First-principles data

| formula | symmetry | experiment | method | result |
|---|---|---|---|---|
| Rh6ZrGe3P | P-6m2, No. 187 | - | the RPA on formation and cohesion (on r2SCAN's orbitals) | cohesive energy by the RPA 5.68 eV per atom |
| zinc-blende cadmium(II) oxide | - | CdO (Fm-3m): volume 12.94 Å³/atom (diffraction) | hybrid DFT (HSE06) | volume 16.3 Å³/atom |
| Pd4SrSi | P6/mmm, No. 191 | - | DFT (r2SCAN) | magnetic moment 0.00 μB/atom |
| dehydrated hemimorphite (Zn4Si2O9H2) | - | - | hybrid DFT (HSE06) | computed least direct gap 5.25 eV |